First-principles data

InAlBAs₃ (space group Pmn2₁) | PBEsol | volume: 20.9 Å³/atom
wurtzite BeSe (space group P6₃mc), +1.5% biaxial strain in the (11-20) plane | r2SCAN | volume: 17.7 Å³/atom
Ru2Al3 (space group I4/mmm) | revTPSS | volume: 13.5 Å³/atom
Cd₂SiO₄ (space group I4/mmm) | HSE06 | volume: 10.4 Å³/atom
Sc₃Hf₂ZrIr₆ (space group C2/m) | HISS | volume: 16.9 Å³/atom
ordered BeAs₀.₅P₃.₅ (space group P1) | r2SCAN | volume: 17.8 Å³/atom
TaIrRhZn (space group I-4m2) | PBEsol | volume: 14.5 Å³/atom
cubic antiperovskite Mg₃NP | LDA | volume: 14.3 Å³/atom
Ta₂Nb₄MoW₅ (space group Cm) | PBEsol | volume: 16.4 Å³/atom
ordered PtS₁.₅Te₀.₅ (space group P3m1), -1.5% biaxial strain in the (0001) plane | HSE06+D3(BJ) (remark: doubtful: it relaxed to a cell whose proportions differ from the given one's by over 8%) | volume: 18.1 Å³/atom
CsBH4 (space group F-43m) | r2SCAN+D3(BJ) | volume: 15.9 Å³/atom
D1a MoNi₄ | HSE06 | volume: 11.2 Å³/atom [measured: volume = 11.66 Å³/atom (diffraction)]
CsRb₂As (space group Fm3̄m) | r2SCAN | volume: 39.2 Å³/atom
KAgSe (space group P4/nmm) | HSE06 | volume: 26.5 Å³/atom [measured: volume = 25.84 Å³/atom (diffraction)]
Sn₂Se₂S (space group Pm) | rVV10 | volume: 26.1 Å³/atom
In3GaSe3S (space group Cm) | PBEsol+D3(BJ) | volume: 26.3 Å³/atom